Simulation summary

ReNb₃₅N₁₈ in Cm / r2SCAN / calculated band gap: 0.00 eV
Ag7MnGaSn3Te4Se8 in P1 / HSE06 / calculated band gap: 1.04 eV
In₃CaGeN₅ in C222₁ / HSE06 / calculated band gap: 1.54 eV
GdGa18B5N24 in P1 / HSE06 / calculated band gap: 3.41 eV
Ca5Si2N6 in C2/m / HSE06 / calculated band gap: 3.45 eV
Sc₁₅MnGdBa₁₅O₄₀ in P1 / HSE06 / calculated band gap: 2.72 eV
GaRbSe₃ in P2₁/c / r²SCAN+rVV10 / calculated band gap: 1.90 eV
half-Heusler MgLiSb in F4̄3m / an optimally tuned hybrid with spin-orbit coupling / calculated band gap: 1.72 eV
Y₁₂O₁₂C₄N₈TeSe in P2/m / DD-RSH-CAM with spin-orbit coupling / calculated band gap: 2.78 eV
rock-salt strontium monosulfide in Fm3̄m, start: r²SCAN / GW (G0W0 from r²SCAN) / calculated band gap: 4.38 eV [measured: band gap = 4.32 eV (an indirect gap, at an unstated temperature)]
GaCsS₂-mC16 / an optimally tuned hybrid with spin-orbit coupling / calculated band gap: 5.35 eV
PbBaI in R3̄m / HSE06 / calculated band gap: 0.28 eV